First-principles data

crystal  symmetry  system  observed  method  remark  computed band gap E<sub>g</sub> [eV]
Ag2SiTe3  Cmc21  (010) surface, 11.4 Å film  -  HSE12s  -  1.48
Mo<sub>2</sub>CoB<sub>2</sub>  -  thin (100)-oriented layer, approximately 11 Å thick, with Rh on the outermost Co sites  -  LDA  -  0.00
Ca<sub>3</sub>Mg<sub>2</sub>In<sub>2</sub>  Immm  (001) slab, 10.5-Å-thick slab  -  HSE06  -  0.00
PbSe<sub>2</sub>  Pa-3  -  -  HSE12  -  1.06
NbCuAl  I4mm  (100) slab, 4.3-Å-thick slab  -  HSE06  -  0.00
PdNiCu  I4mm  (110) slab, 9.4-Å-thick slab  -  r2SCAN  -  0.00
BaTiS<sub>3</sub>  P4mm  -  BaTiS3 (hexagonal, P63cm): band gap 0.3 eV (approximate value)  HSE06  -  0.41
SmVO<sub>3</sub>  Pnma  -  -  HSE06  doubtful  0.43
Ru<sub>3</sub>CuAl<sub>2</sub>  P-3m1  (11-20) slab, 6.3-Å-thick slab  -  HSE06  -  0.00
TaMn  -  (110) film, about 13 Å thick  -  WC  -  0.00
BaV<sub>2</sub>O<sub>6</sub>  P2<sub>1</sub>/c  (010) slab, 10.6-Å-thick slab  -  PBEsol  -  2.15
ScSiTe<sub>3</sub>  P-31m  2D sheet, 1L nanosheet  -  HSE06+D3  -  1.33
LaInO3  P21/m  -  -  TASK  -  4.00
Cd<sub>4</sub>Se<sub>2</sub>STe  Cm  -  -  PBEsol  -  0.27
ZnCdAc4O8  Cmmm  -  -  SG4  -  0.64
WTiO<sub>4</sub>  P2<sub>1</sub>2<sub>1</sub>2  (010) slab, 9.9-Å-thick slab  -  HSE06  -  1.34
NaRhS<sub>2</sub>  P-3m1  (11-20) slab, 10.8-Å-thick slab  -  PBEsol  -  0.28
Sc2In2GaN5  C2/m  (100) surface, 18.4 Å film  -  PBEsol  -  0.00
Y<sub>2</sub>CuAs<sub>2</sub>  -  thin (11-20)-oriented layer, ~8 Å thick, indexed on the ordered crystal's axes  -  N12  -  0.00
Li2ZnGeS4  Fmm2, No. 42  -  Li2ZnGeS4 (β, monoclinic, Pc): band gap 3.49 eV  HSE06  -  3.43
MnRhSb  F-43m  (110) slab, 10.6-Å-thick slab  -  HSE06  -  0.00
Ti<sub>4</sub>CoPd  P4/mmm  (101) slab, 11.4-Å-thick slab  -  PBEsol  -  0.00
In<sub>2</sub>SeS  P2/m  (100) slab, 13.9-Å-thick slab  -  optPBE-vdW  -  0.00
Ba<sub>3</sub>SrLa<sub>2</sub>O<sub>6</sub>  C2  -  -  TM  -  0.00
MgLa2VO6  R-3  -  -  PBEsol  -  0.00
InBiTe2  R-3m  (11-20) surface, 9.0 Å film  -  LAK  -  0.36
Mg5Zn  P4/mmm  (110) surface, 8.9 Å film  -  r2SCAN  -  0.00
InMnF<sub>3</sub>  C2/m  (100) slab, 16.2-Å-thick slab  -  PBEsol+DMFT  not the ground state  3.15
W<sub>6</sub>Mo<sub>3</sub>Cr<sub>3</sub>C<sub>7</sub>N<sub>5</sub>  P1  -  -  r2SCAN  -  0.00
Hf<sub>2</sub>TiN  Immm  -  -  HSE12s  -  0.00
Cs2GeF2Cl4  I4/mmm  (100) surface, 10.5 Å film  -  r2SCAN  -  3.49
IrSb<sub>2</sub>  P2<sub>1</sub>/c  (010) slab, 9.8-Å-thick slab  bulk IrSb2 (P21/c): band gap 0.98 eV (polycrystal, from high-temperature transport measurements)  HSE06  -  0.00